Be₅Cd₃Hg₃S₁₂Zn (space group P31m) (under biaxial strain of -3% in the (0001) plane) was studied in MACE-MPA-0 (machine-learned potential), where its volume equals 20 Å³/atom.

Within PET-OMAD-S (machine-learned potential), GeO₃Sn (space group Pm3̄m) is found to have a volume of 13 Å³/atom.

MgSi₈Ti₁₁ (space group P4/m) (under biaxial strain of -1.6% in the (001) plane) was studied in PET-MAD-S 1.6 (machine-learned potential), where its volume equals 15 Å³/atom.

Within PET-OMAD-S (machine-learned potential), Cu₆GeZn (space group P6̄m2) (under biaxial strain of -1.6% in the (0001) plane) is found to have a volume of 12 Å³/atom.

Within GGA-PBE, NiAs (space group Cmc21) is found to have a volume of 15 Å³/atom. Experimentally, NiAs (Cmc21) has a volume of 14.27 Å³/atom (diffraction).

NbSSe (space group P6̄m2) (under biaxial strain of +0.75% in the (0001) plane) was studied in GFN1-xTB (tight binding), where its volume equals 17 Å³/atom.

Al₂GaInN₄ (space group Pmm2) was studied in GGA-PBEsol, where its volume equals 12 Å³/atom.

wurtzite AlSb (under biaxial strain of -2.25% in the (101̄0) plane) was studied in GGA-PBEsol, where its volume equals 28 Å³/atom. Experiment gives unstrained AlSb (F-43m) a volume of 28.86 Å³/atom (diffraction).

Within GGA-PBE, Fe₉PdPt₂ (space group P4/mmm) is found to have a volume of 13 Å³/atom.

B₃N₄Sc (space group Pmm2) was studied in PBE+D3(BJ), where its volume equals 10 Å³/atom.

HfV (space group P6̄m2) was studied in GGA-PBEsol, where its volume equals 18 Å³/atom.

Within GGA-PBEsol, CdZnS2 (space group P3m1) is found to have a volume of 22 Å³/atom.

Within rev-vdW-DF2, MoH (space group P42/mmc) is found to have a volume of 10 Å³/atom.

Within MACE-MPA-0+D3(BJ) (machine-learned potential), WMoSe4 (space group P-3m1) (-1% uniaxial strain along [11-20]) is found to have a volume of 20 Å³/atom.

Within PET-OMat-S (machine-learned potential), AlBN₂ (space group Cm) (under biaxial strain of +1% in the (001) plane) is found to have a volume of 9 Å³/atom.

Ag₂CuSn (space group P3m1) (at 8 GPa) was studied in r²SCAN, where its volume equals 17 Å³/atom.

AlAs₂Ga₂Sb (space group P3m1) was studied in LDA, where its volume equals 24 Å³/atom.

VHfSi2 (space group Pmmm) was studied in GGA-PBEsol, where its volume equals 15 Å³/atom.

Na2ScCoF7 (space group C2/m) was studied in PBE+U, where its volume equals 14 Å³/atom.

Bi (space group Im-3m) was studied in GGA-PBEsol, where its volume equals 30 Å³/atom. When Bi (R-3m) is measured, the volume is 35.38 Å³/atom (diffraction).

KF (space group Fm-3m) was studied in PBEsol+SOC, where its volume equals 19 Å³/atom. Experimentally, it has a volume of 19.11 Å³/atom (diffraction).

CGe₄Sn₃ (space group P3m1) (under biaxial strain of -0.75% in the (101̄0) plane) was studied in GFN1-xTB (tight binding) (remark: doubtful: the cells may differ in a second way, such as a distortion that only some of them made, so their differences needn't come from the stated change), where its volume equals 23 Å³/atom.

InBN2 (space group Pmmn) was studied in SevenNet-l3i5 (machine-learned potential), where its volume equals 12 Å³/atom.

BN (space group P-6m2) was studied in r2SCAN+rVV10, where its volume equals 9 Å³/atom. In the lab, BN (F-43m) shows a volume of 5.91 Å³/atom (diffraction).